ScY₂Rb₃O₆ (space group C2/m) was studied in DFT (r2SCAN), where its cell volume per atom equals 16.2 A^3/atom. Within DFT (r2SCAN), Sc2NH2 (space group P-3m1) is found to have a cell volume per atom of 9.8 A^3/atom. Within r²SCAN+rVV10, C₆H₁₆I₄N₂Pb (space group P2₁/c) is found to have a cell volume per atom of 14.7 A^3/atom. Measurements on it find a volume of 15.28 Å³/atom (173 K, diffraction). Within DFT (r2SCAN), V₁₇Zr₂ (space group R3̄m) is found to have a cell volume per atom of 14.8 A^3/atom. BiLaO₂S (space group P2₁/m) was studied in DFT (r2SCAN), where its cell volume per atom equals 20.4 A^3/atom. GeSeS (space group P2₁/c) was studied in r²SCAN+rVV10, where its cell volume per atom equals 25.7 A^3/atom. AlZn₂Cu₇La₂ (space group P2/m) was studied in DFT (r2SCAN), where its cell volume per atom equals 16.3 A^3/atom. Within DFT (r2SCAN), PtMoVTi (space group F4̄3m) is found to have a cell volume per atom of 14.8 A^3/atom. Within DFT (r2SCAN), TaZr₃Sc₃N₈ (space group R3̄m) is found to have a cell volume per atom of 12.2 A^3/atom. NiCe₂Se₄ (space group P2₁/m) was studied in DFT (r2SCAN), where its cell volume per atom equals 23.8 A^3/atom. Within DFT (r2SCAN), Zn₂AgLiF₈ (space group Cmmm) is found to have a cell volume per atom of 12.4 A^3/atom. Within DFT (r2SCAN), PbK₂F₄ (space group Pbam) is found to have a cell volume per atom of 19.2 A^3/atom. ZrAgNaCl₆ (space group P3̄1c) was studied in r²SCAN+rVV10, where its cell volume per atom equals 25.2 A^3/atom. Within DFT (r2SCAN), Au₄Cu₂Ca (space group I4/mmm) is found to have a cell volume per atom of 17.6 A^3/atom. Ni₂HTeO₆ (space group P1) was studied in r²SCAN+U, where its cell volume per atom equals 10.4 A^3/atom. Within r²SCAN+rVV10, DySmNCl₃ (space group C2/m) is found to have a cell volume per atom of 22.8 A^3/atom. potassium sodalite (Al₃K₄Si₃O₁₂Cl) was studied in DFT (r2SCAN), where its cell volume per atom equals 17.4 A^3/atom. Sn₂La₆Si (space group Amm2) was studied in DFT (r2SCAN), where its cell volume per atom equals 32.2 A^3/atom. RhTl₂NaCl₆ (space group Fm3̄m) was studied in r²SCAN+rVV10, where its cell volume per atom equals 24.6 A^3/atom. Within DFT (r2SCAN), GaMg₂Si (space group P2₁/m) is found to have a cell volume per atom of 19.2 A^3/atom. Within DFT (r2SCAN), IrLaSi (space group P4/nmm) is found to have a cell volume per atom of 22.1 A^3/atom. Experimentally, IrLaSi (P213) has a volume of 21.47 Å³/atom (diffraction). Within DFT (r2SCAN), AlCu₅Sc₆ (space group Cmmm) is found to have a cell volume per atom of 17.4 A^3/atom. Within DFT (r2SCAN), Pd₂Rh₂Ni (space group P3̄m1) is found to have a cell volume per atom of 13.9 A^3/atom. LuNa₃F₇ (space group Cm) was studied in DFT (r2SCAN), where its cell volume per atom equals 13.6 A^3/atom. Within r²SCAN+U, ZnFeF₅·2H₂O (space group Imma) is found to have a cell volume per atom of 10.0 A^3/atom. Experiment gives ZnFeH4O2F5 (Imm2) a volume of 10.05 Å³/atom (diffraction). Within r²SCAN+rVV10, KBiCuBr5 (space group C2/c) is found to have a cell volume per atom of 32.5 A^3/atom. PdCoO₄ (space group Imm2) was studied in r²SCAN+U, where its cell volume per atom equals 9.9 A^3/atom. Within r²SCAN+U+rVV10, V₃Cl₈ (space group C2/m) is found to have a cell volume per atom of 22.6 A^3/atom. SnIn₃Au₈ (space group Cm) was studied in DFT (r2SCAN), where its cell volume per atom equals 21.6 A^3/atom. Within DFT (r2SCAN), Zn₃KCs₄F₁₂ (space group Im3̄m) is found to have a cell volume per atom of 16.6 A^3/atom. Within DFT (r2SCAN), GaMg₂Sr₂ (space group C2/c) is found to have a cell volume per atom of 31.0 A^3/atom. Within r²SCAN+rVV10, C₉H₇FO (space group P1̄) is found to have a cell volume per atom of 9.3 A^3/atom.